At the HSE06 level, the (110) surface of RhPdZnGa in F-43m (17.0 Å film) shows a work function of 4.9 eV.

According to rVV10, In$_7$GaSe$_6$S$_2$ in P1, no. 1 has a calculated gap between filled and empty levels of 0.047 eV.

According to LDA, the (10-10) MgScGa surface in P-62m, no. 189 (slab thickness = 6.0 Å) has a work function of 3.3 eV.

At the HSE06 level, Ga substituting for Ge in GeO2 in Pnma (1 in 8) shows a calculated widest gap near the Fermi level of 3.890 eV, a calculated gap between filled and empty levels of 0.380 eV, a net spin moment of the cell of 1 μB and a largest spin moment on one atom of 0.624 μB. Experimentally, undoped GeO2 (rutile, P42/mnm) has a band gap of 4.68 eV (10 K, optical absorption).